Within r2SCAN+D3(BJ), Ti3InN2 in P63/mmc is found to have a mean density of states in a window of roughly ±0.4 eV centred on E_F of 0.501 states/eV per atom. Y4As3S in Cmmm was studied in LDA, where its mean density of states in a window of roughly ±0.4 eV centred on E_F equals 0.226 states/eV per atom. Within mBEEF, ZrTiNbN3 in I4mm is found to have a mean density of states in a window of roughly ±0.4 eV centred on E_F of 0.425 states/eV per atom. Within r2SCAN+SOC, In3Al4P4Sb3 in R3m is found to have a mean density of states in a window of roughly ±0.4 eV centred on E_F of 0.093 states/eV per atom. Ga4Al2N4SbP in Cm was studied in PBEsol, where its mean density of states in a window of roughly ±0.4 eV centred on E_F equals 0.138 states/eV per atom, its Voigt–Reuss–Hill shear modulus equals 57.18 GPa, its Hill-averaged Young's modulus equals 147.7 GPa, its max. Γ phonon freq. (computed cell) equals 656.4 1/cm, its Poisson's ratio from the Hill-averaged bulk and shear moduli equals 0.291 and its Vickers hardness H_V from an empirical formula equals 8.635 GPa. Within AM05, Ge5C in P21 is found to have a mean density of states in a window of roughly ±0.4 eV centred on E_F of 0.291 states/eV per atom. Within LDA, MgTaPt6 in Cmmm is found to have a mean density of states in a window of roughly ±0.4 eV centred on E_F of 0.839 states/eV per atom. NaNiO2 in P21/c was studied in WC, where its mean density of states in a window of roughly ±0.4 eV centred on E_F equals 0.407 states/eV per atom, its electron spin polarization in an energy window around E_F equals 86.83 % and its largest local spin magnetic moment μ_spin equals 0.744 μB. Experimentally, NaNiO2 (monoclinic Jahn-Teller distorted layered structure, C2/m) has an ordered moment of 1 μB (powder, for Ni, neutron diffraction). W5RuN6 in P-6m2 was studied in PBEsol, where its mean density of states in a window of roughly ±0.4 eV centred on E_F equals 0.543 states/eV per atom. magnetite (Fe3O4) (at a pressure of 15 GPa) was studied in r²SCAN, where its mean density of states in a window of roughly ±0.4 eV centred on E_F equals 0.424 states/eV per atom and its electron spin polarization in an energy window around E_F equals -98.64 %. Sc2MnFeAu8 in I4/mmm was studied in v2-sregTM, where its mean density of states in a window of roughly ±0.4 eV centred on E_F equals 0.491 states/eV per atom, its electron spin polarization in an energy window around E_F equals -24.49 % and its largest local spin magnetic moment μ_spin equals 4.021 μB. Sn2C9Si in P3m1 was studied in r²SCAN (remark: doubtful: this method may have relaxed the cell to another structure than the given one), where its mean density of states in a window of roughly ±0.4 eV centred on E_F equals 0.180 states/eV per atom. Within MS-PBEl, ordered W0.5Mo0.5C in P-6 is found to have a mean density of states in a window of roughly ±0.4 eV centred on E_F of 0.212 states/eV per atom. ZrSnPt3Se10 in P3m1 (at a pressure of 1.5 GPa) was studied in GFN1-xTB (tight binding) (remark: doubtful: it relaxed to a cell whose proportions differ from the given one's by over 8%), where its mean density of states in a window of roughly ±0.4 eV centred on E_F equals 0.529 states/eV per atom. Within LDA (VWN), Fe3N2 in I4/mmm (remark: not the ground state) is found to have a mean density of states in a window of roughly ±0.4 eV centred on E_F of 1.257 states/eV per atom and a largest local spin magnetic moment μ_spin of 2.274 μB. TaNb2Mo2Rh in I4mm was studied in BEEF-vdW, where its mean density of states in a window of roughly ±0.4 eV centred on E_F equals 0.731 states/eV per atom and its enthalpy of mixing ΔH_mix from the P4/mmm end members Ta3Mo2Rh and Nb3Mo2Rh equals 0.379 meV/atom. TaWS4 in P1 was studied in optB86b-vdW, where its mean density of states in a window of roughly ±0.4 eV centred on E_F equals 0.451 states/eV per atom. Within HSEsol, TaAgAl in Imma is found to have a mean density of states in a window of roughly ±0.4 eV centred on E_F of 0.387 states/eV per atom. V3C2N in C2/m was studied in HSE06, where its mean density of states in a window of roughly ±0.4 eV centred on E_F equals 0.435 states/eV per atom. ordered YSi0.25Ge0.75 in Cm was studied in PBEsol, where its mean density of states in a window of roughly ±0.4 eV centred on E_F equals 0.515 states/eV per atom, its max. Γ phonon freq. (computed cell) equals 295.3 1/cm and its enthalpy of mixing ΔH_mix from the Cmcm end members YSi and YGe equals 3.719 meV/atom. Ba2SrCu6Al3 in C2/m was studied in rMS-RPBEl (remark: doubtful: the k-mesh, or the interpolation on it, may be too coarse), where its mean density of states in a window of roughly ±0.4 eV centred on E_F equals 0.578 states/eV per atom. Within vdW-DF-C09, Ti3Fe3Ir3InGa2 in Imm2 is found to have a mean density of states in a window of roughly ±0.4 eV centred on E_F of 0.409 states/eV per atom. Within PBEsol+SOC, ScCoFeGe2 in F222 is found to have a mean density of states in a window of roughly ±0.4 eV centred on E_F of 0.768 states/eV per atom. Within TM, TaNbCo6Al4 in I4/mmm is found to have a mean density of states in a window of roughly ±0.4 eV centred on E_F of 0.545 states/eV per atom and an enthalpy of mixing ΔH_mix from the P4/mmm end members NbCo3Al2 and TaCo3Al2 of -0.017 meV/atom.